{"compound": "CuNbO3", "space_group": "C2/m, no. 12", "method": "DFT (r2SCAN)", "shear modulus [GPa]": 25, "elastic modulus (E) [GPa]": 65}
{"compound": "InBi (indium bismuthide)", "space_group": "P4/nmm, no. 129", "system": "(102) face", "method": "r2SCAN+rVV10", "work function [eV]": 4.23}
{"compound": "LiBe4P3", "space_group": "R-3m, no. 166", "method": "DFT (r2SCAN)", "V/N [Å³/atom]": 13.3}
{"compound": "ZrIrSn", "space_group": "P-62m, no. 189", "method": "DFT (r2SCAN)", "shear modulus [GPa]": 69, "elastic modulus (E) [GPa]": 183}
{"compound": "Ca5Bi3O", "space_group": "I4/mcm, no. 140", "method": "DFT (r2SCAN)", "total magnetic moment per atom [Bohr magnetons per atom]": 0.00}
{"compound": "Ba4Nb2O9", "space_group": "P-6, no. 174", "method": "DFT (r2SCAN)", "calculated band-gap energy [eV]": 3.95}
{"compound": "MnCo5Al4", "space_group": "P4/mmm, no. 123", "method": "DFT (r2SCAN)", "mean formation energy of a set of vacancies [eV]": 1.61}
{"compound": "ScGa7N8", "space_group": "Cm, no. 8", "method": "hybrid DFT (HSE06)", "calculated band-gap energy [eV]": 3.43}
{"compound": "Bi4Te5S", "space_group": "R-3m, no. 166", "method": "r2SCAN+rVV10", "V/N [Å³/atom]": 33.4}
{"compound": "Zr21S8", "space_group": "I4/m", "method": "DFT (r2SCAN)", "density ρ [g cm⁻³]": 6.28, "decomposition energy (negative if stable) [meV per atom]": 12, "cohesive energy [eV/atom]": 5.96, "DOS(EF) [per eV per atom]": 0.72}
{"compound": "SrMnP2O7 (strontium manganese pyrophosphate)", "space_group": "P21/c, no. 14", "method": "r2SCAN+U", "bulk modulus B [GPa]": 68}
{"compound": "Cu18Sc17AlO36", "space_group": "P-3m1, no. 164", "method": "r2SCANh", "density ρ [g cm⁻³]": 4.63, "decomposition energy (negative if stable) [meV per atom]": 9}
{"compound": "Gd3InO", "space_group": "Pm-3m", "system": "(111) surface", "method": "DFT (r2SCAN)", "surface energy per unit area [J/m2]": 1.06}
{"compound": "RbLuSe2", "space_group": "R-3m, no. 166", "method": "r2SCAN+rVV10", "V/N [Å³/atom]": 28.9, "expt.": "volume = 29.06 Å³/atom (153 K, diffraction)"}
{"compound": "YSi3", "space_group": "Cmcm, no. 63", "method": "DFT (r2SCAN)", "bulk modulus B [GPa]": 91}
{"compound": "YZnAsO", "space_group": "P4/nmm, no. 129", "method": "r2SCAN+rVV10", "formation enthalpy [eV/atom]": -2.06}
{"compound": "Ho2Pd2Pb(201)", "space_group": "P4/mbm, no. 127", "method": "the study of adsorption in HSE06 (starting from r2SCAN's structures)", "HSE06 adsorption energy of H [eV]": -0.57, "HSE06 adsorption energy of N [eV]": -0.14, "hydrogen adsorption energy minus nitrogen adsorption energy with the HSE06 hybrid functional [eV]": -0.436}
{"compound": "Ca23MgTi4O32", "space_group": "Cmmm, no. 65", "method": "r2SCANh", "formation enthalpy [eV/atom]": -3.27}
{"compound": "Cs16Cu16TeSe15", "space_group": "Fmm2, no. 42", "method": "HSEsol", "total magnetic moment per atom [Bohr magnetons per atom]": 0.00}
{"compound": "In2GeSe", "space_group": "I-42d, no. 122", "method": "r2SCAN with spin-orbit coupling", "r²SCAN single-axis weight of the spin polarisation at the bottom of the conduction band [%]": 50, "overall uniaxial spin fraction at the conduction band minimum in r²SCAN [%]": 50, "ΔE_valley (VBM, r2SCAN) [meV]": 0.000}
{"compound": "Cu2ZrTe3", "space_group": "C2/m, no. 12", "method": "DFT (r2SCAN)", "area-averaged γ of the equilibrium crystal shape (ECS) [J/m2]": 0.27, "dominant facet family's share of the equilibrium crystal shape (ECS) area [%]": 44, "flatness of the minimum-surface-energy crystal shape": 1.764, "elongation of the Wulff polyhedron": 1.56, "particle sphericity from the Wulff construction": 0.78, "E_f of a 5 nm nanoparticle [eV/atom]": -0.540}
{"compound": "HfFeAl", "space_group": "Amm2, no. 38", "method": "DFT (r2SCAN)", "RMS Fermi velocity vF,rms [10⁵ m/s]": 1.89, "plasma frequency along the a axis [eV]": 1.18, "Drude plasma frequency for E ∥ b [eV]": 1.81, "intraband plasma frequency for c-axis polarisation [eV]": 2.33}
{"compound": "Sr5MgNb36O96", "space_group": "C2, no. 5", "method": "DFT (r2SCAN)", "density ρ [g cm⁻³]": 4.99, "decomposition energy (negative if stable) [meV per atom]": 26, "cohesive energy [eV/atom]": 6.68}
{"compound": "Mg36Ir17Ag", "space_group": "P4/mmm, no. 123", "system": "temperature: 300", "method": "self-consistent phonons (a learned potential corrected by r2SCAN, on DFT's structure as the potential relaxed it when warm)", "SCPH lowest static phonon frequency of the superlattice at 300 K with an interatomic potential corrected to the r2SCAN level [1/cm]": 20, "static frequency of the softest cell-doubling mode at 300 K (SCPH, r2SCAN-corrected potential) [1/cm]": 20, "static frequency of the lowest-lying zone-centre optic mode at 300 K by SCPH with an interatomic potential corrected to the r2SCAN level [1/cm]": 20, "SCPH anharmonicity parameter σ at T = 300 K with quantum nuclear motion, using an interatomic potential corrected to the r2SCAN level": 0.19, "equilibrium volume at 300 K (SCPH, r2SCAN-corrected MLIP) [Å³/atom]": 16.89, "SCPH phonon free energy at 300 K using a machine-learned potential corrected to r2SCAN [meV per atom]": -6.6}
{"compound": "CuSb", "space_group": "P63/mmc, no. 194", "method": "DFT (r2SCAN)", "calculated band-gap energy [eV]": 0.00}
{"compound": "ScIrIn5(112)", "space_group": "P4/mmm, no. 123", "method": "DFT (r2SCAN)", "work function [eV]": 4.19}
{"compound": "Zr3TaFe8", "space_group": "R3m, no. 160", "method": "DFT (r2SCAN)", "total magnetic moment per atom [Bohr magnetons per atom]": 1.22}
{"compound": "Mg2WPd9", "space_group": "P4/mmm, no. 123", "method": "DFT (r2SCAN)", "V/N [Å³/atom]": 15.1}
{"compound": "NaSmF4", "space_group": "P1, no. 1", "method": "DFT (r2SCAN)", "remark": "4f moments left out", "total magnetic moment per atom [Bohr magnetons per atom]": 0.00}
{"compound": "Y3GaO6", "space_group": "Cmc21, no. 36", "method": "HSE06 with spin-orbit coupling where it matters, at 300 K", "HSE06 electron DOS mass [m_e]": 0.47}
{"compound": "pyrite-type magnesium ditelluride(100)", "space_group": "Pa-3, no. 205", "method": "r2SCAN+rVV10", "electron affinity (semilocal DFT) [eV]": 3.99, "E_vac − E_VBM (semilocal DFT) [eV]": 5.31}
{"compound": "AsTeSe4", "space_group": "C2/m, no. 12", "method": "optB86b-vdW", "formation enthalpy [eV/atom]": -0.01}